First-principles data

At the GGA-PBE level, ZnCd3Te4 [P-43m] (-2.4% uniaxial strain along [110]) shows a lowest q = 0 optical phonon frequency ν_opt (minus sign if imaginary) of -60.83 1/cm.

At the GGA-PBEsol level, tetragonal CsKH₂F₄ [I422] ((001) biaxial strain, ε = +1.6%) shows a theoretical minimum direct energy gap of 6.499 eV.

According to Stillinger-Weber (force field), orthorhombic CdHgTe₂ [Pmn2₁] has a G_VRH of 17.10 GPa, an E_VRH of 45.22 GPa, an isotropic Poisson ratio (VRH) of 0.323, a vL (polycrystal) of 3.060 km s⁻¹, a transverse sound velocity vt of the polycrystalline aggregate of 1.566 km s⁻¹ and a Debye characteristic temperature from elastic data of 161.5 K.

Measurements on SnSe (Fm-3m) find a = 6.02 Å (cF8). Measurements on SnSe (Pnma) find a density of 6.13 g/cm³. According to rev-vdW-DF2, rock-salt tin(II) selenide [Fm3̄m] has a mass density of 6.012 g cm⁻³, a mean NN distance of 3.011 Å, a unit-cell edge length a of 6.022 Å and a smallest separation between any tin atom and another atom of 3.011 Å.

At the GGA-PBEsol level, ScTaC2 [R-3m] shows a unit-cell edge length a of 3.170 Å, a lattice constant c of 15.77 Å, a mass density of 9.074 g cm⁻³, a mean NN distance of 2.232 Å, a min. Ta–1NN distance of 2.210 Å and a d_max from Ta to its first coordination shell of 2.210 Å.

Measurements on V3Si (Pm-3n) find a volume of 13.03 Å³/atom (diffraction). At the LDA level, cubic trivanadium silicide shows a V/N of 12.3 A^3/atom.

According to PW91, rhombohedral Zr₂RhAuSn₂ [R3m] has a directionally averaged hole effective mass (harmonic mean) of 0.573 m_0.

According to GGA-PBEsol, RuCoNi2Si8 [P4mm] has a unit-cell edge length a of 3.799 Å, a lattice constant c of 11.03 Å, a mass density of 5.240 g cm⁻³ and a mean NN distance of 2.318 Å.

According to optB88-vdW, rhombohedral Sc₃InN₄ [R3̄m] has a theoretical VBM–CBM gap of 0.69 eV.

In the lab, AlN (P63mc) shows a volume of 10.43 Å³/atom (diffraction). According to revPBE+D3, w-aluminum nitride has a V/N of 10.5 A^3/atom.

At the GGA-PBE level, trigonal Cu₂ZnSnO₄ [P3̄m1] (-2.4% biaxial strain in (0001), no Poisson relaxation) shows a theoretical VBM–CBM gap of 0.00 eV.

At the GGA-PBE level, rhombohedral Cs₂LiInCl₆ [R3̄m] shows a ΔHf of -1.70 eV per atom.

At the GGA-PBEsol level, tetragonal NaSbTe₂ [P4/mmm] shows a bulk modulus B0 of 44 GPa.

At the GGA-PBE level, tetragonal LMP [I4̄] shows a ΔHf of -2.14 eV per atom.

As measured, TiN (Fm-3m) has a bulk modulus of 292 GPa. At the GGA-PBEsol level, rock-salt titanium mononitride shows a bulk modulus B0 of 301 GPa.

According to GFN1-xTB (tight binding), R8 germanium has a near-Fermi-level density of states (DOS, window half-width ≈ 0.2 eV) of 0.094 states/eV per atom and a ΔE relative to P63/mmc of 151.2 meV/atom.